Computed values

When VIr (I4<sub>1</sub>/amd, tetragonal) is calculated with r2SCAN, the basal-plane ρλ is 8.674 10⁻¹⁶ Ω m² and the ρλ along the c-axis is 8.414 10⁻¹⁶ Ω m².

When Ta<sub>2</sub>NbRu<sub>3</sub>Ni<sub>3</sub>Cu<sub>3</sub> (P-1, triclinic) is calculated with PBEsol, the longitudinal wave velocity of the polycrystalline aggregate is 5.694 km/s, the polycrystalline transverse sound velocity is 3.016 km/s and the Θ<sub>D</sub> (elastic) is 426.6 K.

When Cd<sub>3</sub>SeC<sub>3</sub> (P-6m2, hexagonal) (on the lattice of Ca3SeC3) is calculated with LDA, the calculated E<sub>g</sub> is 0.0 eV.

We ran MACE-MPA-0 (machine-learned potential) on Sc<sub>3</sub>P<sub>2</sub>Se (Immm, orthorhombic) and found that its bulk modulus B is 88 GPa.

When Ba<sub>2</sub>PtH<sub>4</sub> (I4/mmm, tetragonal) is calculated with BLYP+D3(BJ)-ATM (remark: without LO-TO splitting), the highest optical phonon frequency at Γ is 1982 1/cm.

We ran PBEsol on Ta<sub>2</sub>Hf<sub>2</sub>MoP<sub>5</sub> (P-6m2, hexagonal) (on the lattice of Ta2Nb2MoP5) and found that its electron-phonon resistivity at 300 K is 76 uOhm cm.

When Mg2Zn3Te5 (I-4m2) (+1.5% uniaxial strain along [110]) is calculated with HSE06, the calculated lowest direct band-gap energy E<sub>dir</sub> is 2.424 eV.

When Pb<sub>6</sub>ZnSTe<sub>6</sub> (R3m, rhombohedral) is calculated with PBEsol, the atomic volume is 31 Å³/atom.

We ran r2SCAN on CrFeCoSn (F-43m, cubic) (remark: doubtful: the cells may be in different spin or electronic states, so their differences needn't come from the stated change) and found that its net magnetization is 0.6 μB/atom.

We ran r2SCAN+rVV10 on ScZnAlO4 (R3m) and found that its calculated lowest direct band-gap energy E<sub>dir</sub> is 3.791 eV.

When Mg<sub>6</sub>TiO<sub>8</sub> (Fm-3m, cubic) (-1.5% uniaxial strain along [001]) is calculated with MS1, the atomic volume is 10 Å³/atom.

When NbSe<sub>4</sub> (P4/mcc, tetragonal) is calculated with PBEsol (remark: without LO-TO splitting), the highest optical phonon frequency at Γ is 272 1/cm.

When cubic vanadium monocarbide (+2.25% shear strain between [110] and [001]) is calculated with TASK, the average DOS within approximately ±0.2 eV of the Fermi level is 0.503 states/eV per atom and the mean carrier speed at the Fermi energy is 5.201 10⁵ m/s.

When BaHfBi<sub>2</sub> (R-3m, rhombohedral) is calculated with PET-OMat-S (machine-learned potential), the atomic volume is 35 Å³/atom.

When RbScO<sub>2</sub> (I-42d, tetragonal) (on the lattice of RbAlO2) is calculated with HSEsol, the calculated lowest direct band-gap energy E<sub>dir</sub> is 5.905 eV.

We ran PBEsol on Heusler MgNi<sub>2</sub>In and found that its formation energy from the elements is -0.2 eV atom⁻¹.

When TiNb2C2 (Immm) is calculated with r2SCAN, the atomic volume is 13 Å³/atom.

When Sr<sub>2</sub>Sb<sub>2</sub>O<sub>2</sub>S<sub>3</sub> (C2/m, monoclinic) (+2.4% biaxial strain in the (001) plane, other dimensions held) is calculated with r2SCAN+rVV10, the calculated E<sub>g</sub> is 1.3 eV. In the lab, unstrained Sr2Sb2O2S3 (P21/c) shows a band gap of 2.44 eV (powder, diffuse reflectance).

We ran r2SCAN on magnesium orthogermanate (I-42d, tetragonal) and found that its orientationally averaged electronic relative permittivity ε<sub>r</sub>,∞ is 2.846, its n<sub>∞</sub> (orientational average) is 1.687 and its n<sub>e</sub> − n<sub>o</sub> is -0.011. When Mg2GeO4 (Fd-3m) is measured, the refractive index is 1.769 (powder, at 589 nm, grain immersion in white light).

We ran SG4 on Ba<sub>4</sub>Cu (Pm-3m, cubic) and found that its average DOS within approximately ±0.2 eV of the Fermi level is 1.159 states/eV per atom.

We ran PET-OMAD-S (machine-learned potential) on Hg<sub>3</sub>Zn<sub>5</sub>S<sub>5</sub>Se<sub>3</sub> (P3m1, trigonal) (-1.2% biaxial strain in the (0001) plane) and found that its strain energy per atom is 2.199 meV per atom and its ⟨σ<sub>∥</sub>⟩ (tension positive) is -1.314 GPa.

When La<sub>2</sub>Ag<sub>3</sub>NiAl<sub>2</sub> (P3m1, trigonal) is calculated with r2SCAN, the formation energy from the elements is -0.3 eV atom⁻¹.

We ran r2SCAN+rVV10 on CsCl-type rhodium aluminide (-3% biaxial strain in the (110) plane) and found that its atomic volume is 13 Å³/atom.

When InGaPSb (P21/m) is calculated with optB86b-vdW (remark: doubtful: it includes the strain energy of another functional's geometry), the formation energy from the elements is 0.0 eV atom⁻¹.

We ran PBEsol+DMFT on ZrV3B8 (P6/mmm) and found that its calculated E<sub>g</sub> is 0.0 eV.

We ran PET-MAD-S 1.6 (machine-learned potential) on Fr<sub>2</sub>AsCl<sub>5</sub> (I4mm, tetragonal) and found that its formation energy from the elements is -1.6 eV atom⁻¹.

When HP-bismuth(III) oxide is calculated with AK13, the calculated lowest direct band-gap energy E<sub>dir</sub> is 2.387 eV. Experiment gives Bi2O3 (β, tetragonal, P-421c) a band gap of 2.58 eV.

When Hf<sub>2</sub>SnSe<sub>4</sub>Te<sub>2</sub> (P3m1, trigonal) (on the lattice of Hf2TiSe4Te2) is calculated with HSE06+D3(BJ), the average DOS within approximately ±0.2 eV of the Fermi level is 0.127 states/eV per atom.

When molybdenum(VI) oxide (P6<sub>3</sub>, hexagonal) (-1.2% biaxial strain in the (10-10) plane) is calculated with HSE06+BSE, the binding energy of the first direct exciton is 0.587 eV, the energy of the lowest optically active exciton is 3.351 eV and the RI at 589 nm (incl. excitons) is 2.643. In the lab, unstrained MoO3 (Pnma) shows a refractive index of 2.3.

When TaMn3Ge2C2 (P3m1) is calculated with AM05 (remark: doubtful: it includes the strain energy of another functional's geometry), the formation energy from the elements is -0.2 eV atom⁻¹.

When WRhCu<sub>4</sub> (F-43m, cubic) is calculated with PET-OMAD-S (machine-learned potential), the bulk modulus B is 225 GPa.

When CoIrNi<sub>4</sub>Cu<sub>2</sub> (I4/mmm, tetragonal) is calculated with PET-OMat-S (machine-learned potential), the Voigt–Reuss–Hill shear modulus is 87.69 GPa, the Young's modulus (Voigt–Reuss–Hill average) is 227.5 GPa, the highest zone-center phonon frequency of the computed cell is 266.3 1/cm, the energy relative to the composition-weighted average of CoNi<sub>2</sub>Cu and IrNi<sub>2</sub>Cu in their P4/mmm forms is -5.870 meV per atom, the ν<sub>H</sub> is 0.297 and the longitudinal wave velocity of the polycrystalline aggregate is 5.251 km/s.